Simulation summary

1. columbite-type nickel metavanadate (Pbcn): r2SCAN+U bulk elastic modulus 168 GPa
2. Mg3SrSiN4 (I4_1/a): r2SCAN meta-GGA bulk elastic modulus 129 GPa
3. In2Co21B6 (Fm-3m): r2SCAN meta-GGA bulk elastic modulus 204 GPa
4. Zr23S32 (P1): r2SCAN meta-GGA bulk elastic modulus 85 GPa
5. GaSc4Te3 (P2/c): r2SCAN meta-GGA bulk elastic modulus 64 GPa
6. Nb4AlC3 (P63/mmc): DFT (PBEsol) bulk elastic modulus 230 GPa
7. FeHg8Cu8Ag8Ge7S32 (I-4): r2SCAN meta-GGA bulk elastic modulus 68 GPa
8. Nb2CaO4 (Pmma): r2SCAN meta-GGA bulk elastic modulus 166 GPa
9. BiSb3S6 (R3m): r2SCAN+rVV10 bulk elastic modulus 37 GPa
10. InSi2Bi (I-42d): r2SCAN+rVV10 bulk elastic modulus 54 GPa
11. scheelite-type yttrium chromate(V): r2SCAN meta-GGA bulk elastic modulus 155 GPa [measured: bulk modulus = 151 GPa (powder, XRD in diamond-anvil cell)]
12. Ba2GeSe (Cmcm): r2SCAN+rVV10 bulk elastic modulus 35 GPa